rutile SnO2 (space group P42/mnm); HSE06@PBE; calculated band gap 2.72 eV [observed: band gap 3.6 eV (tetragonal)]
WMo3SSe7, two-dimensional crystal, +2% biaxial strain in its plane; LAK; calculated band gap 1.23 eV
trigonal YAlN2 (space group No. 156); PBE0@PBE; calculated band gap 3.50 eV
rhombohedral Zn2SnGeO6 (space group No. 146); PBE+rVV10L; calculated band gap 2.09 eV
orthorhombic Cs2Pb2ClBr5 (space group No. 42), -2.4% biaxial strain in the (010) plane, other dimensions held; GGA-PBEsol; calculated band gap 1.53 eV
tetragonal PbCaZr2O6 (space group No. 121); r²SCAN; calculated band gap 3.81 eV
ordered TiS0.5Se1.5, two-dimensional crystal; HSEsol; calculated band gap 0.00 eV
HfSi2O6 (space group C222), at 2 GPa; GGA-PBE; calculated band gap 5.03 eV
tetragonal ordered W0.5Mo0.5O3 (space group No. 123); r²SCAN; calculated band gap 0.19 eV
monoclinic YLuSi2O7 (space group No. 5); HSEsol; calculated band gap 6.46 eV
t-HfO2, +3% shear strain between [001] and [100]; GW (G0W0 from PBE); calculated band gap 6.35 eV [observed: HfO2 (phase not stated): band gap 6.0 eV (gate oxide)]
tetragonal PbSnO3 (space group No. 99); GGA-PBEsol; calculated band gap 1.00 eV [observed: PbSnO3 (Fd-3m): band gap 2.8 eV (powder, UV-vis diffuse reflectance)]